r²SCAN+rVV10 gives EuSO4 (space group R3m) a volume per atom of 13.2 Å³/atom.

r²SCAN+rVV10 gives BaZnCl4 (space group No. 52) a theoretical E_g (direct) of 5.36 eV.

r²SCAN+U gives Ba3MnO4 (space group No. 71) a density ρ of 5.26 g/cc.

r²SCAN+U+rVV10 gives Rb2NaMnCl6 (space group No. 139) a magnetic moment per atom of 0.40 μ_B/atom.

DFT-r2SCAN gives Ba3Fe2O8 (space group C2/m) a density ρ of 5.35 g/cc, a formation energy ΔE_cp relative to the most competing phases of 20 meV/atom and a crystal binding energy relative to isolated atoms of 5.14 eV/atom.

DFT-HSE06 predicts that InSnIBr2 (space group No. 8) has a theoretical E_gap of 1.27 eV.

DFT-r2SCAN gives Li5S3 (space group I4/mmm) a volume per atom of 16.6 Å³/atom.

When FeO (R-3m) is measured, the volume is 10.05 Å³/atom (10 K, diffraction). r²SCAN+rVV10 gives FeO (space group No. 119) a volume per atom of 11.5 Å³/atom.